First-principles data

When a N-for-C substitution (site 3 of 5) in ordered Hf0.875Zr0.125C (space group C2/m, #12) (doped with 12.5% nitrogen) is calculated with PBE, the N(E) within ~0.4 eV of E_F is 0.152 states/eV per atom.

We ran PET-OMAD-S (machine-learned potential) on Nb3InN4 (space group Pm-3m, #221) and found that its K_0 is 237 GPa.

We ran LDA on the (100) surface of ordered NiGe0.5Si0.5 (space group P2_1, #4) (9.2 Å slab) (remark: doubtful: it includes the strain energy of another functional's geometry) and found that its surface energy is 0.91 J m⁻².

We ran PBEsol on a neutral As-on-N antisite defect in GaAlNAs (space group R3m, #160) (28-atom simulation cell, with respect to the elemental phases) and found that its energy of formation is -0.02 eV.

We ran HSE06@PBE on the (110) surface of zinc-blende GaP (space group F-43m) (9.6 Å film) and found that its E_vac − E_CBM is 4.17 eV. In experiments on it, the electron affinity is 3.74 eV ((110) face, photoemission ionisation energy less the band gap).

When an In-for-Tl substitution in Mo3TlSe3 (space group P6_3/m, #176) (substituted fraction x = 1/4) is calculated with PBE+rVV10L (remark: doubtful: it includes the strain energy of another functional's geometry), the energy of substitution is 0.34 eV.

We ran r²SCAN on Pt4AlGa7 (space group P-43m) and found that its K_0 is 138 GPa.

When a nanosheet of PdTaNbS6 (space group Cm, #8) (1-layer) is calculated with r2SCAN+rVV10, the electron work function is 5.63 eV.

When HfMoO5 (space group Pmn2_1, #31) is calculated with PBEsol, the electron effective mass is 1.05 m_e.

We ran HSE06@PBE on As substituting for S in S (space group P3221) (1 in 27) and found that its calculated energy gap between occupied and unoccupied states is 1.720 eV, its net spin magnetic moment per cell is 1 μB and its maximum local spin moment is 0.276 μB.

When the (100) surface of CaFeCoAs2 (space group I-4m2, #119) (5.8 Å slab) is calculated with PW91 (remark: doubtful: it includes the strain energy of another functional's geometry), the surface energy is 1.36 J m⁻².

When a neutral Al vacancy defect in AlSb (space group Cmc2_1, #36) (32-atom supercell at -1% (10-10) epitaxial strain) is calculated with PBE (remark: doubtful), the net spin magnetic moment per cell is 0.248 μB and the maximum local spin moment is 0.022 μB.

When Ag substituting for Cd in Cu2Cd Laves phase (space group P63/mmc) (8.33% Ag) is calculated with PBE, the lattice parameter a is 5.044 Å, the unit-cell edge length c is 8.107 Å, the average distance from the impurity site to the 16 nearest atoms is 2.957 Å and the relative change in mean atomic volume is -0.522 %.

When the (010) surface of TiSe (space group Pnma, #62) (3.4 Å slab) is calculated with PBE, the electron work function is 3.97 eV.

When the (110) surface of FeCoB (space group Fmmm, #69) (5.3 Å slab) is calculated with PBEsol, the magnetic moment per atom is 1.05 μB per atom.

When wurtzite ZnSe (space group P63mc) is calculated with PBEsol, the lattice parameter a is 3.974 Å, the unit-cell edge length c is 6.529 Å, the D_calc is 5.369 g/cm^3, the average nearest-neighbor distance ⟨d_NN⟩ is 2.437 Å and the minimum atomic pair distance r_min is 2.437 Å. In experiments on it, a = 3.98, c = 6.53 Å (wurtzite) and the density is 5.266 g/cm³ (wurtzite).

When the (001) surface of B20 RuSi (9.4 Å slab) is calculated with PBE (remark: doubtful: it includes the strain energy of another functional's geometry), the surface energy is 2.21 J m⁻².

When BiAsSb2Se3Te3 (space group Pm, #6) is calculated with HSE06 (remark: doubtful: the step to a band edge, which was taken from another method's bands, may not hold here), the calculated electronic band gap is 0.42 eV.

We ran PBEsol on alpha-cristobalite SiO2 (space group P41212) and found that its lattice parameter a is 5.046 Å and its unit-cell edge length c is 7.038 Å. When it is measured, a = 4.971, c = 6.928 Å (α-cristobalite, 296 K).

We ran LDA on ordered In0.5Ga0.5Sn2P (space group P-6m2, #187) and found that its N(E) within ~0.4 eV of E_F is 0.432 states/eV per atom.

We ran SevenNet-l3i5 (machine-learned potential) on the (100) surface of ordered Hf0.5Ti0.5GeSi (space group C2, #5) (8.8 Å slab) and found that its surface energy is 1.33 J m⁻².

We ran PBE on the (100) surface of BiSi2NbO8 (space group I-4m2, #119) (6.9 Å slab) and found that its E_vac − E_CBM is 4.52 eV.

We ran r²SCAN on CrF3 (space group R-3c, #167) and found that its volume per atom is 11.5 Å^3/atom.

We ran PBE on the (010) surface of Ba2LaTaO6 (space group C2/m, #12) (12.3 Å slab) and found that its calculated electronic band gap is 2.34 eV.